{"formula": "AlSb", "experiment": "shear modulus 31.1 GPa (zincblende, isotropic polycrystal average), Young's modulus 83 GPa (polycrystal, 298 K), C11 87.7 GPa (single crystal, 300 K), C12 44.2 GPa (300 K), C44 41.55 GPa (sphalerite, 300 K, ultrasonic wave propagation)", "xc": "optB86b-vdW", "arithmetic mean of the Voigt and Reuss shear moduli [GPa]": 28.38, "E_VRH [GPa]": 72.00, "elastic constant C11 [GPa]": 77.96, "elastic constant C12 [GPa]": 38.73, "elastic constant C44 [GPa]": 36.36}
{"formula": "LaBiGa2O6", "sg": "P-3m1", "xc": "MS2", "electron effective mass m* [m0]": 0.53}
{"formula": "cubic RuSrO3", "sg": "#221", "experiment": "RuSrO3 (Pnma): net moment 0.324 μB/atom (roughly, extrapolated to 0 K, by SQUID magnetometry, on a single crystal)", "xc": "r2SCAN", "magnetic moment per atom [μB/atom]": 0.41}
{"formula": "CuTiS2", "sg": "P-3m1", "xc": "PBE", "E_form [eV per atom]": -0.90}
{"formula": "MoTe2", "case": "sheet", "xc": "PET-OMat-S (machine-learned potential)", "lowest optical phonon frequency at Γ (imaginary shown as negative) [1/cm]": 114.7}
{"formula": "CrLiPBr", "sg": "#156", "case": "(0001) biaxial strain, ε = +3%", "xc": "HSE06", "highest spin magnetic moment among all atomic sites [μB]": 3.310}
{"formula": "wurtzite SiGe", "sg": "P63mc", "experiment": "Si0.5Ge0.5 (alloy, amorphous): optical gap 1.45 eV (film, hydrogenated a-Si,Ge:H, about 50 at.% Ge, glow discharge, Tauc plot)", "xc": "HSEsol", "theoretical E_gap [eV]": 0.93}
{"formula": "CSi3", "sg": "#115", "case": "at a pressure of 3 GPa", "xc": "PBE", "lowest optical phonon frequency at Γ (imaginary shown as negative) [1/cm]": 183.7}